DFT (PBEsol) gives ScNi2 (Fd-3m) a computed band gap E_g of 0.00 eV.
evGW@r²SCAN predicts that rhombohedral Mg2NH (R-3m, #166) has a computed band gap E_g of 2.66 eV.
HISS gives trigonal AgAlS2 (P3m1, #156) (-1.5% biaxial strain parallel to (0001)) a computed band gap E_g of 3.32 eV. In experiments on unstrained AgAlS2 (I-42d), the band gap is 3.13 eV (single crystal, room-temperature gap).
HSE06 hybrid DFT gives ilmenite NaNbO3 (-2% biaxial strain parallel to (0001)) a computed band gap E_g of 5.75 eV. Measurements on unstrained NaNbO3 (Pbcm) find a band gap of 3.28 eV (approximate).
DD-r²SCANH gives monoclinic Zn4TaPN6 (Cm, #8) a computed band gap E_g of 4.06 eV.
HSE06 hybrid DFT predicts that rhombohedral Sc2Ag2C (R-3m, #166) has a computed band gap E_g of 0.00 eV.
vdW-DF-cx predicts that orthorhombic ThTeF2 (Pmmn, #59) has a computed band gap E_g of 1.27 eV.
HSE06 hybrid DFT predicts that CrB-type ScSi (Cmcm) (at 2.5 GPa) has a computed band gap E_g of 0.00 eV. Experiment gives ScSi (Cmcm) at ambient pressure a band gap of 0 eV (metallic, no gap).
r2SCAN meta-GGA predicts that Sc3MnIn2 (P4/mmm) has a computed band gap E_g of 0.00 eV.
HISS+SOC predicts that rhombohedral Sr2CuAl (R3m, #160) (lattice fixed to that of Sr2PtAl) has a computed band gap E_g of 0.00 eV.
HSE06 hybrid DFT predicts that trigonal GaAlSb2 (P3m1, #156) (+2% uniaxial strain parallel to [0001]) has a computed band gap E_g of 0.79 eV.
B3LYP gives tetragonal AgInS2 a computed band gap E_g of 1.70 eV. Measurements on AgInS2 (I-42d) find a band gap of 1.9 eV (chalcopyrite, direct, at unspecified low temperature, electroreflectance).